Simulation summary

Experimentally, LuAlO3 (perovskite, Pnma) has a thermal conductivity of 11 W/(m K) (single crystal, 298 K, undoped, approximate average of literature data) and a thermal conductivity of 11 W/(m K) (single crystal, undoped, approximate literature average). DFT (PBEsol) gives LuAlO3 (LuAP) [R32] a softest optical mode frequency at q = 0 (negative if unstable) of 139.2 cm^-1, a direction-averaged lattice contribution to the thermal conductivity at 300 K of 4.795 W/(m·K), a κ_lat ⊥ c at 300 K of 5.059 W/(m·K), a lattice contribution to the c-axis thermal conductivity at 300 K of 4.267 W/(m·K) and a mean phonon thermal conductivity κ_ph at 300 K, excluding phonon-isotope scattering of 4.795 W/(m·K).

Measurements on Al (Fm-3m) find a volume of 16.41 Å³/atom (diffraction). PET-OMat-S (machine-learned potential) predicts that Al (aluminum) [R-3m] has an atomic volume of 23.8 Å³ per atom.

PET-OMat-S (machine-learned potential) predicts that Na8S3Se [Pm-3m] has a direction-averaged lattice contribution to the thermal conductivity at 300 K of 2.819 W/(m·K) and a mean phonon thermal conductivity κ_ph at 300 K, excluding phonon-isotope scattering of 2.832 W/(m·K).

MACE-MPA-0 (machine-learned potential) predicts that As3In6N2P [P3m1] has an elastic stiffness c44 of 19.83 GPa, a ν_H of 0.340, a Vickers hardness H_V from an empirical formula of 3.391 GPa, a v_L (polycrystal) of 4.096 km/s, a transverse elastic wave velocity in the polycrystal of 2.015 km/s and a θ_D from elastic constants of 232.5 K.

MACE-MPA-0 (machine-learned potential) gives In2LuAlS6 [R3] (remark: without LO-TO splitting) an ω_max(Γ) of 325 cm^-1.

MACE-MPA-0 (machine-learned potential) gives MgPt2SrZr [I-4m2] an elastic stiffness c44 of 21.20 GPa, a ν_H of 0.343, a v_L (polycrystal) of 3.441 km/s, a transverse elastic wave velocity in the polycrystal of 1.681 km/s and a θ_D from elastic constants of 196.4 K.

Measurements on Al2CO (hexagonal, P63mc) find a refractive index of 2.16 (at 589 nm, along c). HSE06+BSE predicts that Al2CO (aluminum monoxycarbide) [I-42d] has a n(589 nm) with excitonic effects of 2.435.

r2SCAN meta-GGA predicts that AgBa2O6Re [Fm-3m] has an atomic volume of 15.1 Å³ per atom.

M06-HF predicts that AgCl6IrK2 [P-3m1] (remark: doubtful: the step to a band edge, which was taken from another method's bands, may not hold here) has a calculated E_gap of 9.22 eV.

r2SCAN meta-GGA predicts that B20 RuGe [P213] (+1% uniaxial strain along [110], other dimensions held) has an average distance from each atom to its closest neighbor of 2.452 Å, a minimum first-shell distance around Ru of 2.447 Å and a longest center-to-vertex distance in the Ru coordination polyhedron of 2.996 Å.

r2SCAN meta-GGA gives Cd3MgSeTe3 [Pmm2] (under uniaxial strain of -1% in the [010] direction) a softest optical mode frequency at q = 0 (negative if unstable) of 32.15 cm^-1, an average electronic part of the relative permittivity of 6.597 and a direction-averaged n(0) of 2.568.

HSE06 hybrid DFT gives ZnAl2Se4 (zinc aluminum selenide) [I-42m] (under biaxial strain of +1% in the (110) plane) (remark: without LO-TO splitting) an ω_max(Γ) of 409 cm^-1.

WC gives MgRh5 [R32] (+2.4% biaxial strain in the (0001) plane, other dimensions held) a near-Fermi-level density of states (DOS, window half-width ≈ 0.2 eV) of 1.532 states/eV per atom.

vdW-DF2 gives F4SrZn [I41/a] a ΔE_f of -3.43 eV per atom.

DFT (PBEsol) gives Ru3Sc2Sn [Cmmm] a v_L (polycrystal) of 5.600 km/s, a transverse elastic wave velocity in the polycrystal of 2.961 km/s and a θ_D from elastic constants of 391.6 K.

N12 gives K2RbSe4Ta [I-42m] a ΔE_f of -0.98 eV per atom.